DFT results

Q: What does GW (G0W0@PBE) give for LiSbSe2 in R-3m, rhombohedral?
A: The calculated lowest direct band-gap energy E_dir is 1.020 eV.

Q: What does GLLB-SC give for Ga3PAsSb in Imm2, orthorhombic (uniaxial [001] strain of +2.4%, laterally clamped)?
A: The calculated lowest direct band-gap energy E_dir is 0.521 eV.

Q: What does GW (G0W0@PBE) give for potassium magnesium arsenide (KMgAs) in P63mc, hexagonal?
A: The calculated lowest direct band-gap energy E_dir is 0.990 eV.

Task: estimate the HSE06 result for RbLiSO in P3m1.
Answer: calculated lowest direct band-gap energy E_dir 2.046 eV

Q: What does PBE give for Na6LiAgS4 in C2/m (+1% biaxial strain in the (010) plane)?
A: The calculated lowest direct band-gap energy E_dir is 2.652 eV.

Task: estimate the PBE0@PBE result for Cd3Se2Te in P63mc, hexagonal.
Answer: calculated lowest direct band-gap energy E_dir 1.535 eV

Task: estimate the HSE06@PBE result for HfGeSi4N8 in R3m, rhombohedral.
Answer: calculated lowest direct band-gap energy E_dir 2.896 eV

Task: estimate the HSE06@PBE result for wurtzite ZnTe in P63mc, hexagonal (+1% biaxial (0001) strain at constant perpendicular cell length).
Answer: calculated lowest direct band-gap energy E_dir 1.841 eV
Experiment gives ZnTe (P63mc) a band gap of 2.3 eV (nanostructure, micro-photoluminescence of single nanowires at room temperature).

Task: estimate the r2SCAN+rVV10 result for cubic ZrO2 in Fm-3m, cubic (9 GPa).
Answer: calculated lowest direct band-gap energy E_dir 4.388 eV
Experiment gives ZrO2 (monoclinic, P21/c) at ambient pressure a smallest direct gap of 5.3 eV (electron energy loss spectroscopy).

Task: estimate the PBE0@PBE result for MgCdZnO3 in Imm2 (-3% uniaxial strain along [100]).
Answer: calculated lowest direct band-gap energy E_dir 2.900 eV

Q: What does PBE0@PBE give for ordered PbS0.5Se0.5 in Amm2, orthorhombic?
A: The calculated lowest direct band-gap energy E_dir is 1.912 eV.
In the lab, PbS0.5Se0.5 (alloy, Fm-3m) shows a band gap of 0.33 eV (300 K).

Q: What does LDA give for strontium barium hafnium oxide (SrBaHf2O6) in P4/mmm, tetragonal?
A: The calculated lowest direct band-gap energy E_dir is 3.765 eV.

Task: estimate the r2SCAN result for ordered Al0.5In0.5N in R-3m, rhombohedral.
Answer: calculated lowest direct band-gap energy E_dir 2.619 eV
Measurements on Al0.5In0.5N (alloy, wurtzite, P63mc) find an optical gap of 2.56 eV (film, sputtered on sapphire, degenerate n-type 10^20-10^21 cm-3, Burstein-Moss shifted).

Task: estimate the HSE06@PBE result for Ge3Si3N8 in C2 (+1% uniaxial strain along [100], other dimensions held).
Answer: calculated lowest direct band-gap energy E_dir 4.253 eV

Q: What does GW (G0W0@PBE) give for cubic BaTiO3 (+1.2% (001) biaxial strain)?
A: The calculated lowest direct band-gap energy E_dir is 3.083 eV.
When unstrained BaTiO3 (Pm-3m) is measured, the band gap is 3.41 eV (thermal gap from high-temperature equilibrium conductivity (above 600 C), conductivity minimum vs PO2).

Q: What does HSE06 give for ordered GaSe0.75S0.25 in P3m1, trigonal?
A: The calculated lowest direct band-gap energy E_dir is 1.893 eV.

Task: estimate the HSE06@PBE result for CO2 in P3121, trigonal.
Answer: calculated lowest direct band-gap energy E_dir 8.774 eV

Q: What does PBEsol give for yttrium scandium aluminum oxide (Y2ScAlO6) in P-6m2, hexagonal (same cell size and shape as La2ScAlO6)?
A: The calculated lowest direct band-gap energy E_dir is 3.054 eV.

Q: What does HSE06@PBE give for barium lead tin fluoride (Ba2PbSnF8) in P4mm, tetragonal?
A: The calculated lowest direct band-gap energy E_dir is 4.434 eV.

Q: What does AM05 give for cubic HfO2 in Fm-3m, cubic?
A: The calculated lowest direct band-gap energy E_dir is 3.805 eV.
Measurements on HfO2 (phase not stated) find a smallest direct gap of 5.9 eV.

Task: estimate the HSE06@PBE result for lanthanum yttrium oxide (LaYO3) in P3m1, trigonal.
Answer: calculated lowest direct band-gap energy E_dir 6.224 eV

Q: What does HSE06@PBE give for indium gallium aluminum nitride (InGaAl2N4) in P3m1, trigonal?
A: The calculated lowest direct band-gap energy E_dir is 2.133 eV.

Task: estimate the HSE06 result for CuSbBr4 in P2/m, monoclinic (1 GPa).
Answer: calculated lowest direct band-gap energy E_dir 2.002 eV

Q: What does PBE give for perovskite KMgF3 in Pm-3m?
A: The calculated lowest direct band-gap energy E_dir is 7.698 eV.

Q: What does GW (G0W0@PBEsol) give for BiSbSeTe2 in R3m (+2.4% uniaxial strain along [0001])?
A: The calculated lowest direct band-gap energy E_dir is 0.182 eV.

Q: What does HSE06 give for a sheet of Cu2WS4 (+2% uniaxial strain in its plane, at right angles to a shortest lattice vector)?
A: The calculated lowest direct band-gap energy E_dir is 2.913 eV.

Task: estimate the PBEsol result for Li2In2SeS3 in C2.
Answer: calculated lowest direct band-gap energy E_dir 1.964 eV

Q: What does PBEsol give for silver scandium oxide (AgScO2) in I41/amd, tetragonal?
A: The calculated lowest direct band-gap energy E_dir is 1.947 eV.

Task: estimate the LDA result for RbBiO2 in R-3m.
Answer: calculated lowest direct band-gap energy E_dir 1.551 eV

Task: estimate the PBEsol result for cubic LaAlO3 in Pm-3m, cubic (uniaxial [111] strain of -4.5%, laterally clamped).
Answer: calculated lowest direct band-gap energy E_dir 3.249 eV
In the lab, unstrained LaAlO3 (perovskite, R-3c) shows a band gap of 5.6 eV.

Q: What does PBE give for Rb2TeCl6 in Fm-3m?
A: The calculated lowest direct band-gap energy E_dir is 2.657 eV.

Q: What does PBE+D3(BJ) give for indium tantalum chloride (InTaCl8) in P2, monoclinic?
A: The calculated lowest direct band-gap energy E_dir is 2.668 eV.